Formula	Space group	Case	Theory	Remark	Result	measured
Hg7Se5Te2	No. 160	under biaxial strain of +1.5% in the (0001) plane, other dimensions fixed	Stillinger-Weber (force field)	-	strain-induced change in total energy 4.442 meV per atom; ⟨σ∥⟩ (tension positive) 1.567 GPa	-
GaAlAg2S2Te2	No. 5	-	HSE06 hybrid DFT	-	volume per atom 26 Å³ per atom	-
NiCu2O2	No. 15	parallel spins	PBEsol+U	-	max. atomic spin moment ms 1.612 Bohr magnetons	-
Zn6MgS6Se	No. 160	under an applied pressure of 1 GPa	SG4	-	electron effective mass m* 0.16 m₀	-
In4V	No. 229	-	SCAN	-	electronic DOS in a window of about ±0.2 eV centered on the Fermi energy 0.395 states/eV per atom; electron spin polarization in an energy window around EF -65.67 %; max. atomic spin moment ms 0.883 Bohr magnetons	-
Ni2CaAs2	No. 129	under biaxial strain of -4.5% in the (001) plane, other dimensions fixed	r2SCAN meta-GGA	-	strain-induced change in total energy 55.28 meV per atom; ⟨σ∥⟩ (tension positive) -13.18 GPa	-
C4H21NO6	No. 11	under an applied pressure of 2 GPa	rVV10	-	volume per atom 7 Å³ per atom	C4H21NO6 (P21/m) at ambient pressure: volume = 8.33 Å³/atom (150 K, diffraction)
Ga2CoO6	No. 58	-	HSE06 hybrid DFT	-	net spin moment 0.3 Bohr magnetons per atom	-
Pd5FeSb	No. 123	ε_[110] = -1.5%, uniaxial	r2SCAN meta-GGA	-	electronic DOS in a window of about ±0.4 eV centered on the Fermi energy 0.387 states/eV per atom; max. atomic spin moment ms 3.562 Bohr magnetons	-
Hg3BeTe3S	No. 160	-	r2SCAN meta-GGA	-	lattice parameter a 8.755 angstrom; unit-cell parameter c 10.63 angstrom; ρ 7.240 g/cm³; nearest-neighbor distance averaged over all atoms 2.466 angstrom	-
W2VSnS8	Imm2	-1.5% biaxial strain in the (010) plane	r2SCAN+D3(BJ)	-	electronic DOS in a window of about ±0.4 eV centered on the Fermi energy 0.206 states/eV per atom; electron spin polarization in an energy window around EF 33.28 %; max. atomic spin moment ms 1.252 Bohr magnetons; strain-induced change in total energy 6.407 meV per atom; ⟨σ∥⟩ (tension positive) -3.689 GPa	-
SrAg2GeS3Se	P2	-	vdW-DF3-opt2	doubtful: it includes the strain energy of another functional's geometry	total energy with respect to the P1-ordered phase 1.223 meV per atom	-